Computed values

We ran LDA on SbTe (Fm-3m) (remark: without LO-TO splitting) and found that its top zone-centre optical mode is 124 1/cm.
When Cd3In2Pt3 (Pmm2) is calculated with MACE-MPA-0 (machine-learned potential) (remark: without LO-TO splitting), the top zone-centre optical mode is 174 1/cm.
We ran MACE-MPA-0 (machine-learned potential) on Ba2CaHf3O9 (P4/mmm) (remark: without LO-TO splitting) and found that its top zone-centre optical mode is 829 1/cm.
When alpha-Ga (-2.4% uniaxial strain along [010]) is calculated with PBEsol (remark: without LO-TO splitting), the top zone-centre optical mode is 238 1/cm. Measurements on unstrained Ga (Cmce) find a highest zone-centre phonon of 246 cm⁻¹ (Raman scattering).
When AgBi2Cu2Ni3 (Pmm2) is calculated with PET-OMat-S (machine-learned potential) (remark: without LO-TO splitting), the top zone-centre optical mode is 220 1/cm.
We ran PBE on Al3P2As (Imm2) (remark: without LO-TO splitting) and found that its top zone-centre optical mode is 422 1/cm.
We ran PBEsol on Nb2Zr (Fd-3m) (remark: without LO-TO splitting) and found that its top zone-centre optical mode is 287 1/cm.
When NaLaSn2O6 (I-42m) is calculated with SevenNet-l3i5 (machine-learned potential) (remark: without LO-TO splitting), the top zone-centre optical mode is 719 1/cm.
When S4Se4Sn3Ti (P3m1) is calculated with PET-MAD-S 1.6+D3(BJ) (machine-learned potential) (remark: without LO-TO splitting), the top zone-centre optical mode is 343 1/cm.
When CsGe2I6Rb (Pm) is calculated with PBEsol (remark: without LO-TO splitting), the top zone-centre optical mode is 184 1/cm.
We ran PBEsol on K2Ca2Cl5Br (Cmmm) (remark: without LO-TO splitting) and found that its top zone-centre optical mode is 280 1/cm.
We ran PET-OMAD-S (machine-learned potential) on InBSb2 (P-4m2) (+2% biaxial strain in the (001) plane, other dimensions held) (remark: without LO-TO splitting) and found that its top zone-centre optical mode is 472 1/cm.